DFT results

* WRe (Cmmm), Mn substituting for W, 12.5% Mn: DFT-PBEsol a 3.093 Å, lattice parameter b 4.409 Å, cell parameter along the c axis 4.388 Å, average distance from the dopant site to its 8 nearest neighbors 2.668 Å, lattice volume change on a per-atom basis -1.456 %
* MoTiZnO6 (Cm): DFT (LDA) a 9.483 Å, lattice parameter b 3.670 Å, cell parameter along the c axis 6.358 Å, mass density 5.008 g/cm3, mean nearest-neighbor separation 1.811 Å, β angle of the conventional unit cell 113.9 °
* Th2AlH4 (I4/mcm): DFT-r2SCAN a 7.643 Å, cell parameter along the c axis 6.504 Å; vs expt.: a = 7.629, c = 6.517 Å (powder neutron diffraction)
* NiMnP (P-62m), point defect Se_P (next to 3 Mn and 6 Ni), dopant: Se, 16.7%: DFT-PBEsol a 5.831 Å, cell parameter along the c axis 3.430 Å, average distance from the dopant site to its 9 nearest neighbors 2.351 Å, lattice volume change on a per-atom basis 2.495 %
* CoNiAl2 (P4/mmm), Pt substituting for Co, 12.5% Pt: DFT-PBEsol a 2.838 Å, cell parameter along the c axis 5.817 Å, average distance from the dopant site to its 8 nearest neighbors 2.542 Å, lattice volume change on a per-atom basis 1.869 %
* TiSnSe4 (P2/m), Bi substituting for Sn, 1 in 4: PBE+D3(BJ) a 5.780 Å, lattice parameter b 3.680 Å, cell parameter along the c axis 6.636 Å, average distance from the dopant site to its 6 nearest neighbors 2.856 Å, lattice volume change on a per-atom basis 1.253 %
* Ti2SiGe (C2/m), +2.4% biaxial strain in the (001) plane, indexed on the ordered cell: DFT-PBE a 4.545 Å, lattice parameter b 3.767 Å, cell parameter along the c axis 7.442 Å
* GaCr2AuO4 (C2/m), point defect Rh_Cr, -1% biaxial strain in the (001) plane (indexed on the ordered cell), 25% Rh doping: DFT-PBEsol (remark: not the ground state) a 12.50 Å, lattice parameter b 2.898 Å, cell parameter along the c axis 5.107 Å, average distance from the dopant site to its 6 nearest neighbors 2.018 Å, lattice volume change on a per-atom basis 1.015 %